DFT results

Crystal	Space group	System	Functional	Result	lab value
MnCo2Ge	Fm-3m	Li substituting for Mn, 1 in 8	GGA-PBEsol	lattice parameter along the a axis 5.636 angstrom; mean dopant–neighbour distance over the 8 closest atoms 2.469 angstrom; relative change in volume per atom -0.923 %	-
Ga3Al2P2As3	Cm	Si substituting for Al (site 2 of 2), 1 in 6	r²SCAN	lattice parameter along the a axis 13.07 angstrom; b-axis lattice constant 3.963 angstrom; unit cell dimension c 9.615 angstrom; mean dopant–neighbour distance over the 4 closest atoms 2.363 angstrom; relative change in volume per atom -0.530 %	-
LaNb2Al4	I4/mmm	Ta_Nb defect, 1 in 8	r²SCAN	lattice parameter along the a axis 7.040 angstrom; unit cell dimension c 5.479 angstrom; mean dopant–neighbour distance over the 10 closest atoms 2.858 angstrom; relative change in volume per atom -0.023 %	-
Sc4IrZn3	P4/mmm	-	r²SCAN	lattice parameter along the a axis 4.643 angstrom; unit cell dimension c 6.631 angstrom	-
Po	R-3m	-	GGA-PBEsol	lattice parameter along the a axis 4.764 angstrom; unit cell dimension c 5.449 angstrom; density 9.723 g/cm^3; ⟨dNN⟩ 3.296 angstrom; minimum interatomic distance 3.296 angstrom	a = 5.09, c = 4.93 Å (R-3m, above 348 K, hexagonal axes), density 9.398 g/cm³ (beta)
BaMn2Ge2	I4/mmm	-	GGA-PBEsol	lattice parameter along the a axis 4.025 angstrom; unit cell dimension c 12.45 angstrom; density 6.463 g/cm^3; ⟨dNN⟩ 2.591 angstrom; minimum interatomic distance 2.395 angstrom	a = 4.47, c = 10.99 Å
NbMoB2	Amm2	Ta_Nb defect, 1 in 7	r²SCAN	lattice parameter along the a axis 3.124 angstrom; b-axis lattice constant 3.225 angstrom; unit cell dimension c 8.599 angstrom; mean dopant–neighbour distance over the 7 closest atoms 2.399 angstrom; relative change in volume per atom -0.072 %	-
La13Zn2	P-1	Au_Zn defect, 1 in 4	r²SCAN	lattice parameter along the a axis 6.676 angstrom; b-axis lattice constant 8.829 angstrom; unit cell dimension c 9.634 angstrom; mean dopant–neighbour distance over the 8 closest atoms 3.247 angstrom; relative change in volume per atom -0.036 %	-